Calculated properties

Calculations on TiHfSi2 (#26) with SevenNet-l3i5 (machine-learned potential) yield a mean atomic volume of 16.2 Å³/atom.
Calculations on an ultrathin sheet of Sn2SSe (#11) (thickness of 2 layers) with rev-vdW-DF2 yield a calculated min. direct gap of 1.050 eV.
With DFT (PBEsol), we obtain for AlIn2ScO6 (#146) a cell parameter a of 5.265 Å and a unit-cell edge length c of 13.96 Å.
With DFT (PBE), we obtain for the point defect Pd_{Co} in B20 cobalt monogermanide (#198) (1 out of 16) a ΔE_sub of 0.03 eV.
Calculations on an ultrathin sheet of zirconium disulfide (at an in-plane biaxial strain of +1%) with GFN1-xTB (tight binding) yield a calculated largest energy gap near the Fermi level of 1.100 eV and a calculated electronic gap between occupied and empty levels of 1.100 eV.
Calculations on the point defect P_{C} in alpha-tantalum hemicarbide (#164) (1 out of 9) with r2SCAN meta-GGA yield a cell parameter a of 3.147 Å, a unit-cell edge length c of 4.970 Å, an average bond length at the dopant site (6 nearest neighbors) of 2.332 Å and a relative change in mean atomic volume of 2.700 %.
Calculations on potassium bismuth sulfide (#166) with PET-OMat-S (machine-learned potential) yield a mean atomic volume of 27.8 Å³/atom. When it is measured, the volume is 27.18 Å³/atom (293 K, diffraction).
With DFT (PBE), we obtain for NiCo3B2 (#42) a net magnetic moment μ of 0.45 μ_B/atom.
With DFT (PBEsol), we obtain for the neutral point defect Ge_{Si} in CoIrGeSi (#4) (32-atom cell, μi = μi(pure element)) a formation enthalpy of 0.76 eV.
Calculations on HfZrNb2N4 (Pmm2) with DFT (PBEsol) yield a mean atomic volume of 11.0 Å³/atom.
With DFT (PBEsol), we obtain for GaInPAs (#156) a cell parameter a of 4.064 Å and a unit-cell edge length c of 13.44 Å.
With DFT (PBE), we obtain for a (010)-oriented TiZrN surface (#65) (film thickness 7.7 Å) a work function of 3.35 eV.